First-principles data

| formula | symmetry | case | method | remark | result | lab value |
|---|---|---|---|---|---|---|
| Cd$_{2}$Be$_{4}$S$_{3}$Se$_{3}$ | P3m1 | - | HISS+SOC | - | computed bandgap 3.61 eV | - |
| MgHN | Ama2 | - | hybrid DFT (HSE06) | - | atomic volume 9.5 Å³/atom | MgHN (P6/m): volume 11.87 Å³/atom (300 K, diffraction) |
| Ag3Ga | P-6m2 | - | DFT (PBEsol) | - | stiffness matrix element C13 83.02 GPa; stiffness matrix element C33 174.6 GPa; stiffness matrix element C44 33.97 GPa; Poisson's ratio (Hill) 0.361; longitudinal wave velocity of the polycrystalline aggregate 3.942 km s⁻¹; aggregate shear-wave velocity V$_{S}$ 1.840 km s⁻¹ | - |
| Ta3Ti3CN2 | P3m1 | - | DFT (PBEsol) | - | lowest zone-center optical phonon frequency (negative if imaginary) 38.59 cm⁻¹; ρ$_{ph}$(300 K) in the ab plane 81.56 μΩ-cm; phonon-limited electrical resistivity ρ$_{c}$ at 300 K 98.34 μΩ-cm; electron-phonon coupling constant λ 0.794; electron mean free path at 300 K 3.050 nm | - |
| LaCoH$_{6}$ (lanthanum cobalt hydride) | R-3m | (0001) plane strained biaxially by -1.5% | PBE0 | - | computed minimum direct band gap 4.128 eV | - |
| Sr2Sn | Fm-3m | - | PET-OMAD-S (machine-learned potential) | - | atomic volume 41.2 Å³/atom | Sr2Sn (Pnma): volume 37.95 Å³/atom (diffraction) |
| Al4TiGeO10 | Amm2 | on the lattice of Al4HfTiO10 | BEEF-vdW | - | computed minimum direct band gap 3.172 eV | - |
| Ga3AlP3N | Pmm2 | - | WC | - | enthalpy of formation -0.47 eV/atom | - |
| cubic perovskite CsHgF3 | Pm-3m | -3.6% biaxial strain in the (111) plane, other dimensions held | LDA (VWN) | - | effective mass of electrons 0.32 m₀ | - |
| Mg-Hf-Cu compound MgHfCu$_{2}$ | P4/mmm | - | DFT (PBEsol) | - | enthalpy of formation -0.09 eV/atom | - |
| Al$_{6}$P$_{2}$As$_{3}$Sb | P3m1 | - | r2SCAN+D3(BJ) | - | effective mass of electrons 0.39 m₀ | - |
| Mo2InSn3 | Fmm2 | - | HSEsol | - | computed bandgap 0.00 eV | - |
| Ti2TaVC4 | P2/m | - | MS0 | - | average DOS within approximately ±0.2 eV of the Fermi level 0.345 states/eV per atom | - |
| MoPt2Se4Te2 | P-3m1 | - | optB88-vdW | - | net magnetic moment μ 0.03 μ_B/atom | - |
| Ga$_{5}$BAs$_{6}$ | Pmm2 | - | r2SCAN+D3(BJ)-ATM | - | atomic volume 20.8 Å³/atom | - |
| hexagonal GaN | - | +2.25% [11-20]/[1-100] shear strain | Tersoff (force field) | - | strain energy per atom 1.682 meV atom⁻¹; σ$_{shear}$ 2.140 GPa | - |
| Sn3SiGe4 | Cm | +1.5% uniaxial strain along [001] | DFT (r2SCAN) | without LO-TO splitting | highest optical phonon frequency at Γ 342 cm⁻¹ | - |
| Li2CdPbBr6 | R3 | - | DFT-LDA | - | hole effective mass (harmonic mean over directions) 1.312 m₀ | - |
| HgZn$_{3}$Te$_{3}$S | Cm | - | DFT (PBEsol) | - | bulk modulus K 51 GPa | - |
| BAl$_{4}$As$_{5}$ | I-4 | - | GFN1-xTB (tight binding) | - | bulk modulus K 78 GPa | - |
| La4Ti4SiGeO18 | Cm | - | DFT (PBEsol) | doubtful: the cell and its end members may not have kept one structure | formation energy referenced to the C2/m phases of La$_{2}$Ti$_{2}$SiO$_{9}$ and La$_{2}$Ti$_{2}$GeO$_{9}$ -0.749 meV atom⁻¹ | - |
| Mo-Cr-Mn compound Mo$_{2}$CrMn$_{3}$ | R-3m | (0001) plane strained biaxially by +1% | DFT (r2SCAN) | - | strain perpendicular to the (0001) plane -0.972 % | - |
| Cr-Mo-Ru compound CrMo$_{3}$Ru$_{2}$ | R-3m | - | TM | doubtful | average DOS within approximately ±0.2 eV of the Fermi level 0.680 states/eV per atom | - |
| CsLu$_{2}$F$_{7}$ (cesium lutetium fluoride) | Cmmm | - | SevenNet-0 (machine-learned potential) | - | enthalpy of formation -3.92 eV/atom | - |
| SrSiF6 | R-3 | - | DFT (r2SCAN) | - | lowest zone-center optical phonon frequency (negative if imaginary) 103.8 cm⁻¹; one-third of the trace of the high-frequency dielectric tensor 1.940; n$_{avg}$ (long-wavelength limit, mean over directions) 1.393; refractive index difference n$_{e}$ − n$_{o}$ 0.004 | - |
| CrBiO$_{4}$ (chromium bismuth oxide) | C2/c | - | DFT (PBEsol) | doubtful: it relaxed to a cell whose proportions differ from the given one's by over 8% | atomic volume 12.5 Å³/atom | - |
| ZrTi$_{2}$Si$_{2}$ (zirconium titanium silicide) | P4/mbm | - | PET-OMAD-S (machine-learned potential) | - | bulk modulus K 132 GPa | - |
| Pt2Al3 | R-3m | - | DFT (PBEsol) | - | density 10.40 g/cm³; mean NN distance 2.606 Å; cell parameter a 2.910 Å; unit cell dimension c 30.79 Å; Al-site bond length averaged over the 12 nearest neighbours 2.795 Å | Pt2Al3 (phase not stated): density 9.862 g/cm³ (phase stable below 1794 K, X-ray) |
| ZrTiSi (zirconium titanium silicide) | I4/mmm | - | MACE-MPA-0 (machine-learned potential) | - | lowest zone-center optical phonon frequency (negative if imaginary) 121.7 cm⁻¹ | - |
| ScGe$_{2}$SbS$_{5}$ | Cm | - | DFT (r2SCAN) | - | hole effective mass (harmonic mean over directions) 0.277 m₀ | - |
| CsKAg$_{2}$Te$_{2}$ (cesium potassium silver telluride) | P-3m1 | - | r2SCAN+D3(BJ) | - | atomic volume 33.6 Å³/atom | - |
| HfNbSi$_{2}$C$_{4}$ | P3m1 | biaxially strained by -2.25% in the (0001) plane, cell otherwise fixed | DFT (PBEsol) | - | average DOS within approximately ±0.2 eV of the Fermi level 0.384 states/eV per atom; strain energy per atom 17.65 meV atom⁻¹; half-trace of the in-plane stress tensor (compression negative) -10.51 GPa | - |